DFT results

TiPt2S2Se4 (P3m1) (at 1 GPa) was studied in r2SCAN+D3(BJ), where its lattice constant a equals 3.610 Å, its lattice constant c equals 16.22 Å, its density equals 7.419 g/cm³, its mean distance to the nearest neighbour equals 2.469 Å, its shortest distance from Ti to its first shell of neighbours equals 2.438 Å and its longest distance from Ti to its first shell of neighbours equals 2.585 Å.

Within rev-vdW-DF2, orthorhombic CdPbSnS₃ (Pmn2₁, no. 31) is found to have a mean electron effective mass of 0.20 m_e.

orthorhombic PbSO (P2₁2₁2, no. 18) was studied in r²SCAN, where its mean distance from S to its 3 nearest neighbours equals 2.609 Å.

Within PBEsol, tetragonal Ti₄Cr (I4/m, no. 87) (+3% biaxial strain in the (001) plane) is found to have a lowest optical phonon at the zone centre (negative if imaginary) of 60.19 cm⁻¹.

Within PBEsol, NaBZrO4 (I-4) (remark: without LO-TO splitting) is found to have a highest zone-center phonon frequency of 920 cm-1.

monoclinic MgGeO₃ (C2/m, no. 12) was studied in AM05, where its calculated smallest direct gap equals 2.965 eV. When MgGeO3 (Pbca) is measured, the optical gap is 5.68 eV (polycrystal, 295 K, diffuse reflectance).

Within optB88-vdW, hexagonal Ti₃Zn (P6₃/mmc, no. 194) is found to have a density of states within about 0.2 eV of the Fermi level of 1.482 states/eV per atom.

Within PBEsol, cubic Zn₆HfO₈ (Fm-3m, no. 225) is found to have an elastic constant C44 of 70.47 GPa, a Poisson's ratio (Hill average) of 0.335, a longitudinal speed of sound in a polycrystal of 5.591 km/s, a transverse speed of sound in a polycrystal of 2.784 km/s and an elastic Debye temperature of 422.5 K.